Calculated properties

Crystal  Space group  System  expt.  Method  Remark  Result
palladium  -  non-spin-polarized  Pd (Fm-3m): volume = 14.71 Å³/atom (diffraction)  r2SCAN+rVV10  -  V/N 14.7 Å3/atom
hexagonal nickel monotelluride  -  -  -  r2SCAN+rVV10  with most of the surface rearranged  elongation ratio of the Wulff shape 1.18; Wulff shape flatness 1; area fraction of the dominant facet family in the Wulff shape 99 %; weighted surface energy of the Wulff shape 0.473 J m⁻²; energy of formation of a 5 nm nanocrystal -0.102 eV/atom; degree of sphericity of the equilibrium crystal habit 0.89
MgV5O10  P-1, No. 2  neutral O monovacancy  -  r²SCAN  -  total magnetic moment difference (cell with one vacancy minus perfect cell) 2 Bohr magnetons
ZrNb2C3  P-3m1  -  -  r²SCAN  -  electron-phonon resistivity at 300 K 28.6 uOhm cm
tantalum heminitride  P-31m, No. 162  -  Ta2N (P63/mmc): Young's modulus = 400 GPa (film, vacuum annealed at 600 C, on sapphire, nanoindentation)  r²SCAN  -  modulus of elasticity in shear 163 GPa; tensile modulus 415 GPa
Sr2La2O5  Cmcm, No. 63  -  -  DD-r2SCANH with spin-orbit coupling  -  calculated Eg 5.56 eV
GdCd2Sn(111) slab  P4/mmm, No. 123  -  -  r²SCAN  -  specific surface energy 0.87 J m⁻²
NaCd11(CN2)12  C2/m, No. 12  -  -  B3LYP  -  calculated Eg 0.00 eV